DFT results

- beta-Si3N4, Mg–Mg defect pair (Mg_Si–Mg_Si): DFT-HSE06 (remark: the host may rearrange around Mg_Si–Mg_Si(+1); a lower state of Mg_Si–Mg_Si(+1) may be missing) E_b (isolated defects minus complex) for p-type limit, E_F = E_v 1.88 eV
- perovskite KNiF3 (Pm-3m), (100) surface, ending in KF over NiF2, from the bulk band edges: DFT-HSE06 CBM depth below vacuum 0.37 eV
- alpha-Ge3N4, (0001) surface plane, outermost layer 3 N, subsurface 3 Ge, from the bulk band edges: DFT-HSE06 CBM depth below vacuum 3.57 eV
- ZnAl2GeN4 (I-42m, tetragonal), neutral N-site vacancy, under nitrogen-rich conditions: DFT-r2SCAN defect formation energy (no ionic relaxation) 4.98 eV, ΔM_net 1 μ_B
- SrCa3Hf4O12 (Pm, monoclinic), Ca-site Ce, on the 1b lattice site at 0.98, 0.5, 0.91: r²SCAN with HSE06 band edges zero-phonon energy for electron capture at a centre of charge +2 3.33 eV, reorganization energy for electron capture by the q = +2 defect 0.96 eV, mean phonon energy ħω for electron capture at q = +2 63 meV, lower bound on the Huang–Rhys factor S for electron capture in charge state +2 15.2, classical activation energy for non-radiative electron capture by a centre of charge +2 1.45 eV, emission peak energy for radiative electron capture in charge state +2 2.37 eV
- CdZnSe2 (I-42d), (102) surface, ending in Se over Cd2Zn2Se2, from the bulk band edges: r²SCAN+rVV10 valence band maximum below the vacuum level 5.97 eV
- La2OSe2 (Pnma, orthorhombic), (100) surface plane, outermost layer Se, subsurface La, from the bulk band edges: r²SCAN+rVV10 valence band maximum below the vacuum level 4.75 eV
- Ho2FeC4 (Ibam, orthorhombic), (010) surface plane, outermost layer Ho, subsurface C: DFT-r2SCAN direction-averaged surface stress (tensile positive) 2.2 N/m
- quartz (SiO2) (P3_221, trigonal), N–Na defect pair (N_O–Na_i): DFT-r2SCAN (remark: the host may rearrange around N_O–Na_i(-2); some electrons of N_O–Na_i(-2) may be the host's own; the host may rearrange around Na_i(-1)) E_b (isolated defects minus complex) for N_O′ + Na_i′ -> (N_O–Na_i)′′ -0.12 eV
- Cu2SiTe3 (Imm2, orthorhombic), (010) surface plane, outermost layer CuTe, subsurface SiTe: r²SCAN+rVV10 E_vac − E_F 4.50 eV
- InGaO3 II, O-site vacancy, 4f position, fractional coordinates 1/3, 2/3, 0.09, growth conditions that best promote this defect: r²SCAN with HSE06 band edges formation energy with the Fermi level at midgap -1.16 eV
- ZnGaON (Pca21), Ni on Zn's site, in equilibrium with the phases into which the crystal would decompose: r²SCAN with HSE06 band edges (remark: further charges may be stable) defect formation energy ΔH_D,q (q = +1, E_F = E_V) 1.81 eV, defect formation energy ΔH_D,q (q = 0, E_F = E_V) 2.80 eV, defect formation energy ΔH_D,q (q = -1, E_F = E_V) 5.99 eV
- Mg3WO6 (R-3), (01-12) surface, ending in MgO2 over Mg, from the bulk band edges: DFT-r2SCAN CBM depth below vacuum 2.53 eV
- Ba8Pt3P (R-3m, rhombohedral), (0001) surface plane, outermost layer 4 Ba, subsurface Pt3P: r²SCAN+rVV10 surface formation energy 0.29 J/m2
- Sr5Mo2N7 (P-1, triclinic), N-site vacancy, Wyckoff position 2i (0.47, 0.35, 0.42): r²SCAN with HSE06 band edges (remark: further charges may be stable) zero-phonon line (ZPL) for hole capture at q = 0 1.50 eV, relaxation energy for hole capture in charge state 0 0.46 eV, avg. phonon energy (h⁺ capture at q = 0) 72 meV, Huang–Rhys factor S (lower bound, hole capture, q = 0) 6.3, ΔE_b (classical, nonradiative hole capture, q = 0) 0.59 eV, photoluminescence peak energy for radiative recombination of a valence-band hole with the defect in charge state 0 1.04 eV
- Np (Pnma, orthorhombic): DFT-r2SCAN average volume per atom 18.2 Å3/atom; vs experimental value: volume 19.22 Å³/atom (diffraction)